{"compound": "lutetium(III) fluoride (LuF3)", "space_group": "Pm-3m", "system": "uniaxially strained by +2.4% along [001]", "method": "WC", "calculated VBM–CBM gap [eV]": 6.73}
{"compound": "Ba3Sr2Nb4O15", "space_group": "P3m1", "method": "DD-PBE0", "calculated VBM–CBM gap [eV]": 4.49}
{"compound": "Ag6GeSO8", "space_group": "I4_1/amd", "system": "sheared by +4.5% between the [100] and [001] axes", "method": "HSE06 hybrid DFT", "calculated VBM–CBM gap [eV]": 0.79}
{"compound": "WMoO6", "space_group": "P4/mmm", "method": "HSE06 hybrid DFT", "calculated VBM–CBM gap [eV]": 0.83}
{"compound": "C4Cl3CoO4Ge", "space_group": "R3", "method": "HSE06+D3", "calculated VBM–CBM gap [eV]": 4.67}
{"compound": "CoPtNi2Ag4", "space_group": "I4mm", "method": "r2SCAN meta-GGA", "calculated VBM–CBM gap [eV]": 0.00}
{"compound": "HgN6", "space_group": "P21/c", "system": "+1.5% biaxial strain in the (100) plane", "method": "PBEsol+D3(BJ)", "calculated VBM–CBM gap [eV]": 2.45}
{"compound": "Zr2PtS6", "space_group": "C2/m", "system": "at 6 GPa", "method": "HISS", "calculated VBM–CBM gap [eV]": 1.65}
{"compound": "Pd8Al", "space_group": "I4/mmm", "system": "at 1.5 GPa", "method": "mBEEF", "calculated VBM–CBM gap [eV]": 0.00}
{"compound": "CoNi3SiGe", "space_group": "P3m1", "system": "at 6 GPa", "method": "MS2", "calculated VBM–CBM gap [eV]": 0.00}
{"compound": "Ti2Rh2ZnGa", "space_group": "C2/m", "method": "WC", "calculated VBM–CBM gap [eV]": 0.00}
{"compound": "Ni5In3", "space_group": "Cmmm", "system": "(010) in-plane biaxial strain of +1.6%, no out-of-plane cell relaxation", "method": "HSE06 hybrid DFT", "calculated VBM–CBM gap [eV]": 0.00}
{"compound": "Ga5NPAs3", "space_group": "Cm", "system": "at 8 GPa", "method": "WC", "remark": "doubtful: the gap is so narrow that the bands may be crossed or inverted", "calculated VBM–CBM gap [eV]": 0.11}
{"compound": "BaCaMnO4", "space_group": "I4mm", "system": "+1.5% uniaxial strain along [001], other dimensions held", "method": "r²SCAN+rVV10", "calculated VBM–CBM gap [eV]": 1.01}
{"compound": "Sn2SeTe", "space_group": "Pmn21", "method": "DFT-LDA", "calculated VBM–CBM gap [eV]": 0.38}
{"compound": "MgZn4Se4Te", "space_group": "R3m", "method": "HSE06 hybrid DFT", "calculated VBM–CBM gap [eV]": 1.36}
{"compound": "Mn2SeTe", "space_group": "P3m1", "method": "HISS", "remark": "not the ground state", "calculated VBM–CBM gap [eV]": 1.62, "experimental value": "Mn2SeTe (alloy, P63mc): band gap = 2.7 eV (film, UV-visible optical transmission)"}
{"compound": "BaIn4O7", "space_group": "Pmmn", "method": "HSE06 hybrid DFT", "calculated VBM–CBM gap [eV]": 2.79}
{"compound": "reidite (zirconium(IV) silicate)", "system": "+1.5% isotropic strain within the (110) plane", "method": "HSE06 hybrid DFT", "calculated VBM–CBM gap [eV]": 5.93, "experimental value": "unstrained ZrSiO4 (phase not stated): band gap = 6.5 eV (approximate)"}
{"compound": "CaPdAu", "space_group": "Imma", "system": "lattice fixed to that of CaPdCu", "method": "HSE06 hybrid DFT", "calculated VBM–CBM gap [eV]": 0.00}
{"compound": "In4N2PAs", "space_group": "Pmm2", "method": "r2SCAN meta-GGA", "calculated VBM–CBM gap [eV]": 0.00}
{"compound": "C4H11NO2", "space_group": "P2_1/c", "system": "at 1.5 GPa", "method": "DD-r²SCANH", "calculated VBM–CBM gap [eV]": 9.22}
{"compound": "CaCdOS", "space_group": "P6_3mc", "method": "PBEsol+D3", "calculated VBM–CBM gap [eV]": 1.62}
{"compound": "Pt10PbSi", "space_group": "Pmmm", "method": "HISS", "calculated VBM–CBM gap [eV]": 0.00}